DFT results

Formula	Symmetry	System	Functional	Remark	Volume [Å³/atom]	measured
tetragonal YTaPb	P4/nmm	-	DFT-HSE06	-	24	-
hexagonal Y₂SnC	P6₃/mmc	-	SevenNet-l3i5 (machine-learned potential)	-	22	-
trigonal Au₄In₃Sb₃	P3m1	-	DFT-r2SCAN	-	24	-
Ti2CuAl2	I4mm	+1% biaxial strain in the (001) plane	EAM (force field)	-	16	-
orthorhombic Ga₂SiSe	Fdd2	-	vdW-DF-cx	-	24	-
Cd4S2SeTe	P3m1	-	DFT (LDA)	-	27	-
Hf3Rh	Cmcm	-	r2SCAN+SOC	-	20	-
W2Co3Cu	R-3m	-	HSE12	-	13	-
cubic ordered Si₀.₇₅Sn₀.₂₅	Fm-3m	-	LAK	-	18	-
ε-FeSi	P213	-	DFT (LDA)	-	10	-
orthorhombic Be₂PN₃	Cmc2₁	-	DFT-PBEsol	-	8	-
orthorhombic Re₃Ru	Imm2	-1.2% uniaxial strain along [001]	DFT-r2SCAN	-	14	-
cubic Rh₃Co	Pm-3m	-	SevenNet-l3i5 (machine-learned potential)	-	13	-
C8H7BrO2	P-1	-	MACE-MPA-0+D3(BJ) (machine-learned potential)	doubtful: it relaxed to a cell whose proportions differ from the given one's by over 8%	11	volume = 10.70 Å³/atom (173 K, diffraction)
tetragonal Sc₄RuCo	I422	at 4 GPa	rev-vdW-DF2	-	18	-
tetragonal Mn₂CoPd₉	I4/mmm	I4/mmm order with 56% unlike pairs	DFT-PBEsol	-	14	-
LiYbAg2P2	P-3m1	-	BEEF-vdW	-	18	-
orthorhombic CO₂	Pnma	at 3 GPa	rVV10	-	12	CO2 (Pa-3) at ambient pressure: volume = 14.82 Å³/atom (150 K, diffraction)
Li3VO4	P2/c	-2% uniaxial strain along [010]	DFT-PBEsol	-	8	unstrained Li3VO4 (Pmn21): volume = 10.65 Å³/atom (diffraction)
SbGaF6	R-3	-	SevenNet-l3i5 (machine-learned potential)	-	16	-
tetragonal La₂Rh₄CuBi₃	P-4m2	-	DFT-HSE06	-	22	-
Mg2NiGaO6	R3	+0.5% biaxial strain in the (0001) plane	DFT-r2SCAN	-	10	-
Mo2VSe2Te4	P3m1	+1% biaxial strain in the (0001) plane	rev-vdW-DF2	-	25	-
orthorhombic In₂AgP	Cmcm	-	DFT-PBEsol	-	21	-